Relaxed structures from a DFT study of interstitial F in As2Se3 (C2/m)

They can include metastable forms and reference structures, such as a clean host or a free molecule. Learned potentials proposed many of the starting structures, and made any amorphous part.

A periodic cell (As20FSe30, charge +1), relaxed in r2SCAN+rVV10 with forces of up to 0.12 eV/Å left:
51
Lattice="-0.8078 0 9.4708 6.8407 -9.333 0.0162 6.8407 9.333 0.0162" pbc="T T T"
Se 5.154 -5.667 0.226
Se 5.156 -1.798 0.225
Se 4.994 1.985 0.245
Se 11.836 -0.12 0.268
Se 4.922 5.6 0.522
As 2.81 -1.817 1.307
As 9.445 -0.01 1.309
As 2.6 1.878 1.298
As 9.651 3.682 1.325
As 9.446 -3.732 1.482
Se 7.059 -7.614 2.566
Se 7.06 0.147 2.568
Se 7.263 3.734 2.628
Se 7.264 7.46 2.624
Se 6.913 -3.729 2.684
Se 3.567 -3.737 3.188
Se 10.098 -1.912 3.213
Se 3.546 0.072 3.16
Se 10.386 1.791 3.17
Se 3.258 3.784 3.198
As 1.261 0.002 3.995
As 8.105 1.864 4.016
As 8.179 5.598 4.042
As 7.858 -5.574 4.084
As 7.857 -1.882 4.082
F 5.447 5.6 4.267
As 4.82 -5.808 5.188
As 4.813 -1.654 5.183
As 11.751 -0.131 5.429
As 4.902 2.004 5.41
As 4.722 5.6 5.889
Se 2.676 -1.832 6.233
Se 9.497 -0.09 6.229
Se 2.649 1.959 6.216
Se 8.164 -3.738 6.29
Se 9.52 3.699 6.252
Se 5.85 -3.734 6.577
Se 5.851 0.09 6.647
Se 5.856 -7.552 6.653
Se 6.001 3.778 6.799
Se 6.002 7.421 6.8
As 3.365 0.009 8.055
As 10.202 1.852 8.073
As 3.445 -3.733 8.294
As 10.111 -1.882 8.343
As 3.267 3.745 8.321
Se 1.066 -0.049 9.132
Se 7.904 1.914 9.145
Se 7.811 -5.672 9.165
Se 7.812 -1.802 9.164
Se 7.996 5.599 9.19
